First-principles data

TaMoCo<sub>3</sub>Ni<sub>3</sub> (Amm2, no. 38), substitutional titanium on the tantalum site, sublattice concentration 1/4 / PBE (remark: doubtful: it includes the strain energy of another functional's geometry) / substitution energy -0.35 eV
KLiMnO<sub>2</sub> (C2/m, no. 12), neutral vacancy on the oxygen sublattice (5-fold site), 30-atom host supercell / RPBE / calculated widest gap near the Fermi level 0.465 eV / calculated gap between filled and empty levels 0.465 eV
CuPt-ordered Ga<sub>0.5</sub>Al<sub>0.5</sub>As, neutral vacancy on the arsenic sublattice (next to 3 Al and 1 Ga), 64 atoms per supercell, pure elements as reference / PBE+D4 (remark: doubtful: it includes the strain energy of another functional's geometry) / formation energy 4.06 eV
B2 CsBr, (110) surface plane, 15.0-Å-thick slab / PBEsol / ionization potential 5.24 eV [expt.: CsBr (Pm-3m): ionisation energy 7.29 eV (photoelectric threshold)]
BiSeI (Pnma, no. 62) / HSEsol / calculated band gap 2.17 eV [expt.: band gap 1.29 eV (powder, diffuse reflectance)]
quartz (SiO<sub>2</sub>) (P3<sub>2</sub>21, no. 154), (0001) surface plane, 9.2-Å-thick slab / HSE06@PBE / calculated smallest direct gap 5.537 eV [expt.: bulk SiO2 (P42/mnm): optical gap 8.75 eV (single crystal, 290 K, optical absorption threshold)]
CdSnO<sub>3</sub> (C2/m, no. 12) / revPBE / electron effective mass 0.19 m_e
CrB-type BaPb (Cmcm, no. 63), (001) surface plane, 14.4-Å-thick slab / PBEsol / mean distance to the nearest neighbour 3.343 Å / distance between the film's outermost nuclei 12.29 Å / shortest distance between two atoms 3.011 Å
Zn<sub>2</sub>SnO<sub>4</sub> (Pbam, no. 55) / SevenNet-l3i5 (machine-learned potential) / formation energy -1.49 eV/atom
CdTeMoO<sub>6</sub> (P-42<sub>1</sub>m, no. 113), nanosheet, thickness 1 layer / r2SCAN+D3(BJ) / ionization potential 8.30 eV
PbGeSSe (Pmn2<sub>1</sub>, no. 31), (100) surface plane, 8.0-Å-thick slab / HSE06@PBE / calculated smallest direct gap 1.384 eV
GdN (Fm-3m), (001) surface, 14.8 Å film / PBEsol / mean distance to the nearest neighbour 2.378 Å / distance between the film's outermost nuclei 12.20 Å / shortest distance between two atoms 2.332 Å